Calculations on bismuth orthovanadate (BiVO4) [Cmcm, No. 63] with DFT (PBE) yield a formation energy of -1.95 eV per atom. Calculations on CuF7Ir [C2/m, No. 12] with r2SCAN meta-GGA yield a volume of 15.8 Å³ per atom. Calculations on Ca3Ge [Pnma] with r2SCAN meta-GGA yield a formation energy of -0.47 eV per atom. With r2SCAN+rVV10, we obtain for F2I2Sn [Cmce, No. 64] a density of 4.81 g/cm³, an energy above competing phases of 18 meV/atom and a cohesive energy of 3.16 eV/atom. With G₀W₀@HSE06, we obtain for CsH3Mg [R-3m, No. 166] a least direct gap by G0W0 from HSE06 of 5.91 eV and an excess of the least direct gap over the band gap by G0W0 from HSE06 of 0.58 eV. With r2SCAN meta-GGA, we obtain for CeGe2Pd [Cmcm, No. 63] a volume of 20.7 Å³ per atom. Calculations on Co3Cu2Th [Amm2, No. 38] with r2SCAN meta-GGA yield a magnetic moment of 0.00 μB per atom. Calculations on BLaN2 [R-3c, No. 167] with r2SCANh yield a magnetic moment of 0.00 μB per atom. Calculations on europium orthoborate (EuBO3) [R-3c, No. 167] with r2SCAN meta-GGA yield a volume of 12.7 Å³ per atom. Experiment gives EuBO3 (P-1) a volume of 11.64 Å³/atom (diffraction). With r2SCAN meta-GGA, we obtain for CuO2Pd [Pmmm, No. 47] a bulk modulus of 174 GPa. Calculations on Be2Pd [I4/mmm, No. 139] (spin-unpolarized) with r2SCAN meta-GGA yield a volume of 10.3 Å³ per atom. Calculations on BiLiS2 [I4_1/amd, No. 141] with HSE06+D3 yield a formation energy of -0.85 eV per atom.